crystal & symmetry & system & experimental value & functional & remark & result \\
\hline
fcc nickel & - & - & density 8.9 g/cm³ (cubic, 293 K), a = 3.52 Å (fcc, 298 K) & DFT-LDA & - & D_calc 9.705 g/cm^3; average nearest-neighbor distance ⟨dNN⟩ 2.422 Å; lattice parameter a 3.425 Å; average of the 12 shortest interatomic distances from the Ni site 2.422 Å \\
CoNbO4 & #65 & external pressure of 10 GPa & - & WC & - & electronic density of states near the Fermi level (within about 0.2 eV) 0.324 states/eV per atom \\
Mg3CTe & #221 & +2.4% (001) biaxial strain & - & SevenNet-l3i5 (machine-learned potential) & - & strain-induced change in total energy 10.02 meV atom⁻¹; mean in-plane normal stress in the tension-positive convention 3.558 GPa \\
ordered Mg0.75Zn0.25O & #221 & - & - & rigid-ion Morse (force field) & - & Hill shear modulus 103.5 GPa; polycrystalline Young's modulus (Hill) 258.8 GPa; relative energy E_rel (reference: R-3m structure) 1.58 meV atom⁻¹; VRH Poisson's ratio 0.251; aggregate compressional wave velocity VP 8.346 km/s; transverse wave speed cT in a polycrystalline solid 4.816 km/s \\
ScAlIn2N4 & #10 & -1% (001) biaxial strain & - & hybrid DFT (HSE06) & doubtful: it includes the strain energy of another functional's geometry & strain-induced change in total energy -3.556 meV atom⁻¹ \\
CsCl-type thallous bromide & #221 & - & volume 31.52 Å³/atom (diffraction) & SCAN & - & V/N 31.5 Å³/atom \\
TiSiC2 & #156 & - & - & DFT (PBEsol) & - & D_calc 3.582 g/cm^3; average nearest-neighbor distance ⟨dNN⟩ 1.930 Å; lattice parameter a 3.191 Å; unit-cell parameter c 10.51 Å; average of the 4 shortest interatomic distances from the Ti site 2.002 Å \\
FeCoNi & #156 & sheared by +2.4% between the [0001] and [1-100] axes & - & DFT (PBEsol) & - & calculated E_gap 0.00 eV \\